DFT (PBEsol) predicts that Hf<sub>5</sub>W (P4/mmm, no. 123) has a volume of 20.4 Å³/atom.

MEAM (force field) predicts that Fe4Al3 (I4/mmm) (+1.5% uniaxial strain along [001]) has a volume of 12.6 Å³/atom.

MACE-MPA-0 (machine-learned potential) predicts that TaCo<sub>2</sub>Al<sub>3</sub> (P4/mmm, no. 123) has a volume of 13.2 Å³/atom.

PET-OMAD-S (machine-learned potential) predicts that L12 LaPb3 (Pm-3m) has a volume of 29.5 Å³/atom. Measurements on LaPb3 (Pm-3m) find a volume of 30.16 Å³/atom (diffraction).

MACE-MPA-0 (machine-learned potential) gives NbTiFe (Imma, no. 74) (remark: doubtful: it relaxed to a cell whose proportions differ from the given one's by over 8%) a volume of 15.1 Å³/atom.

DFT (PBEsol) gives Zr<sub>4</sub>AlGe (I422, no. 97) a volume of 19.8 Å³/atom.

DFT (PBEsol) gives Ti<sub>4</sub>GaC<sub>2</sub>As (P-6m2, no. 187) a volume of 13.1 Å³/atom.

r2SCAN meta-GGA predicts that Ga3AlN2As2 (Cm) has a volume of 16.2 Å³/atom.

PET-OMat-S (machine-learned potential) gives Rb2Fe3IrAs4 (C222) a volume of 21.6 Å³/atom.

DFT (PBEsol) predicts that Y<sub>6</sub>Pd<sub>2</sub>Li<sub>3</sub>Ag (I4mm, no. 107) has a volume of 22.9 Å³/atom.

rev-vdW-DF2 gives Pt<sub>3</sub>S<sub>4</sub>TeSe (Cm, no. 8) a volume of 21.0 Å³/atom.

r2SCAN+rVV10 predicts that RaPbWO<sub>6</sub> (P312, no. 149) has a volume of 16.8 Å³/atom.

r2SCAN meta-GGA gives Ga<sub>2</sub>SeTe<sub>2</sub> (Imm2, no. 44) (+3% (001) biaxial strain) a volume of 31.2 Å³/atom.

SevenNet-0 (machine-learned potential) predicts that Mn<sub>3</sub>Pd<sub>2</sub>PtNi<sub>6</sub> (C2/m, no. 12) has a volume of 12.5 Å³/atom.

AM05 predicts that VWSb<sub>4</sub> (Cm, no. 8) has a volume of 21.0 Å³/atom.

DFT (PBEsol) gives Cd2HgS2Se (Imm2) a volume of 26.0 Å³/atom.

r2SCAN meta-GGA predicts that PbAlBHfSe<sub>6</sub> (R3, no. 146) has a volume of 26.0 Å³/atom.

PET-OMAD-S (machine-learned potential) gives AlB<sub>5</sub>N<sub>6</sub> (P3m1, no. 156) (+2.25% (0001) biaxial strain) a volume of 6.9 Å³/atom.

B3PW91 gives MgCN<sub>2</sub> (R-3m, no. 166) a volume of 7.1 Å³/atom.

DFT (PBEsol) predicts that BaCa<sub>2</sub>LaCu (P4/mmm, no. 123) has a volume of 37.4 Å³/atom.

MACE-MPA-0+D3(BJ) (machine-learned potential) predicts that Te4O4Se3S (Cm) has a volume of 21.0 Å³/atom.

DFT-LDA predicts that ScRhAu2 (P4/mmm) has a volume of 15.8 Å³/atom.

DFT (PBEsol) gives Ba<sub>2</sub>LaTaO<sub>6</sub> (R-3, no. 148) (-3% (0001) biaxial strain) a volume of 15.6 Å³/atom.

DFT-LDA gives CsYCdCl<sub>6</sub> (P312, no. 149) a volume of 32.0 Å³/atom.

DFT (PBEsol) gives La<sub>2</sub>Fe<sub>2</sub>AlSiC (Cm, no. 8) a volume of 17.5 Å³/atom.

r2SCAN meta-GGA predicts that GaAl<sub>4</sub>PSb<sub>4</sub> (R3m, no. 160) has a volume of 27.4 Å³/atom.

MACE-MPA-0 (machine-learned potential) predicts that CsK<sub>3</sub>AuCl<sub>3</sub> (Pm-3m, no. 221) has a volume of 37.2 Å³/atom.

HISS predicts that LiIrS<sub>2</sub> (P-3m1, no. 164) has a volume of 15.7 Å³/atom.

PET-OMAD-S (machine-learned potential) gives SrGa<sub>2</sub>H<sub>2</sub> (P-3m1, no. 164) a volume of 15.0 Å³/atom. As measured, it has a volume of 15.71 Å³/atom (diffraction).

r2SCAN meta-GGA gives Hf<sub>2</sub>CSb (R-3m, no. 166) a volume of 17.6 Å³/atom.

r2SCAN meta-GGA predicts that LaScTa2O8 (No. 5) has a volume of 12.4 Å³/atom.

r2SCAN meta-GGA predicts that In<sub>4</sub>Al<sub>2</sub>As<sub>3</sub>Sb<sub>3</sub> (P3m1, no. 156) has a volume of 29.8 Å³/atom.